First-principles data

SevenNet-0 (machine-learned potential) run on Hf₃Ta₂C₃N₂ in I4/mmm, no. 139 finished: mean atomic volume = 12 Å3/atom
r2SCAN+SOC run on rhombohedral LaNiO₃, +1.2% uniaxial strain along [1-100] finished: mean atomic volume = 11 Å3/atom; vs measured: unstrained LaNiO3 (R-3c): volume 11.25 Å³/atom (diffraction)
PET-OMAD-S+D3(BJ) (machine-learned potential) run on C₁₄H₁₆Ag₂N₆O₈ in P-1, no. 2, at 4 GPa finished: mean atomic volume = 8 Å3/atom; vs measured: C14H16Ag2N6O8 (P-1) at ambient pressure: volume 10.18 Å³/atom (153 K, diffraction)
PET-OMat-S (machine-learned potential) run on Ba2Mo3O8 in C2/m finished: mean atomic volume = 16 Å3/atom